{"formula": "PbCd2SSe2", "sg": "P-3m1", "case": "at the lattice parameters of PbSn2SSe2", "xc": "DFT (LDA)", "calculated band gap [eV]": 0.16}
{"formula": "Mg2Zn2SSe3", "sg": "P3m1", "case": "uniaxially strained by -1% along [11-20]", "xc": "B1WC", "calculated band gap [eV]": 2.55}
{"formula": "Ba4SbBiO", "sg": "I4mm", "xc": "r2SCAN0", "calculated band gap [eV]": 2.05}
{"formula": "PdNb2S4Se2", "sg": "C2/m", "case": "uniaxially strained by +0.5% along [010]", "xc": "r2SCAN+D3(BJ)", "calculated band gap [eV]": 0.00}
{"formula": "InGaB2N4", "sg": "I-42m", "case": "+1.6% (110) biaxial strain", "xc": "DFT-HSE06", "calculated band gap [eV]": 2.97}
{"formula": "Au6LiAg", "sg": "Cmmm", "case": "+1.5% uniaxial strain along [010], other dimensions held", "xc": "DFT-PBEsol", "calculated band gap [eV]": 0.00}
{"formula": "zinc-blende BN", "case": "uniaxially strained by -1% along [001]", "expt.": "unstrained BN (cubic, F-43m): band gap 6.0 eV (uncertainty 0.5 eV, X-ray emission spectra)", "xc": "non-SCC DFTB (tight binding)", "calculated band gap [eV]": 8.82}
{"formula": "NbVW", "sg": "P-3m1", "case": "strained +1.8% in shear between [0001] and [1-100]", "xc": "HISS", "remark": "doubtful: it relaxed to a cell whose proportions differ from the given one's by over 8%", "calculated band gap [eV]": 0.00}
{"formula": "Hg3Zn3Se4Te2", "sg": "Cm", "xc": "DFT-HSE06", "calculated band gap [eV]": 0.77}
{"formula": "Sc8Se7S5", "sg": "C2", "xc": "GW (G0W0 from r2SCAN)", "calculated band gap [eV]": 2.05}
{"formula": "CaInGaTe2S2", "sg": "P1", "xc": "DFT-HSE06", "calculated band gap [eV]": 2.82}
{"formula": "Sr3CaBr8", "sg": "I4/mmm", "case": "uniaxially strained by -1.5% along [001]", "xc": "evGW0@PBEsol", "calculated band gap [eV]": 5.95}
{"formula": "MgZnSi", "sg": "P-62m", "xc": "DFT-r2SCAN", "calculated band gap [eV]": 0.00}
{"formula": "Ge3N4", "sg": "P31c", "case": "+2.4% uniaxial strain along [11-20], other dimensions held", "xc": "DFT (LDA)", "calculated band gap [eV]": 2.08}
{"formula": "Sn4ZnS2Se3", "sg": "Imm2", "case": "at the lattice parameters of Cd4ZnS2Se3", "xc": "optB88-vdW", "calculated band gap [eV]": 0.00}
{"formula": "Mg4ZnO5", "sg": "R-3m", "case": "-1.6% (0001) biaxial strain", "xc": "DFT-HSE06", "calculated band gap [eV]": 5.44}
{"formula": "Rb2AsPSe6", "sg": "Imm2", "xc": "r2SCANh+SOC", "calculated band gap [eV]": 1.39}
{"formula": "B2NP", "sg": "R3m", "case": "+1.5% (10-10) biaxial strain", "xc": "PBE0", "calculated band gap [eV]": 1.59}
{"formula": "Mg4ZnS5", "sg": "R3m", "xc": "DFT-HSE06", "calculated band gap [eV]": 3.86}
{"formula": "rutile SnO2", "case": "uniaxially strained by +2.4% along [001]", "expt.": "unstrained SnO2 (rutile, P42/mnm): band gap 3.7 eV (0 K)", "xc": "r2SCANh", "calculated band gap [eV]": 2.45}
{"formula": "Ir4Co", "sg": "R-3m", "xc": "AM05", "calculated band gap [eV]": 0.00}
{"formula": "Heusler TiCu2In", "xc": "DFT-HSE06", "calculated band gap [eV]": 0.00}
{"formula": "Na2CuAg3Cl6", "sg": "C2", "case": "-1.2% (100) biaxial strain", "xc": "ωB97X", "calculated band gap [eV]": 7.44}
{"formula": "C2V3Mo", "sg": "P-3m1", "xc": "DFT-PBEsol", "calculated band gap [eV]": 0.00}
{"formula": "fcc Ir", "case": "uniaxially strained by -2.25% along [111]", "expt.": "unstrained Ir (Fm-3m): band gap 0 eV (a metal, no gap)", "xc": "DFT (LDA)", "calculated band gap [eV]": 0.00}
{"formula": "Nb4AsP3", "sg": "C2", "xc": "PBEsol+DMFT", "calculated band gap [eV]": 0.00}
{"formula": "Sc2O3", "sg": "R-3", "expt.": "Sc2O3 (Ia-3): band gap 5.9 eV (single crystal)", "xc": "DFT-HSE06", "calculated band gap [eV]": 5.90}
{"formula": "CuZn2Ge", "sg": "Pmm2", "xc": "DFT-HSE06", "calculated band gap [eV]": 0.00}
{"formula": "MgHf2C", "sg": "P63/mmc", "case": "at the lattice parameters of MgTi2C", "xc": "AM05+SOC", "calculated band gap [eV]": 0.00}
{"formula": "CdZn4SeTe4", "sg": "R3m", "xc": "DFT-HSE06", "calculated band gap [eV]": 1.26}
{"formula": "LiScO2", "sg": "I41/amd", "xc": "evGW0@r2SCAN", "calculated band gap [eV]": 6.86}
{"formula": "SrCu", "sg": "Cmcm", "xc": "DFT-HSE06", "calculated band gap [eV]": 0.00}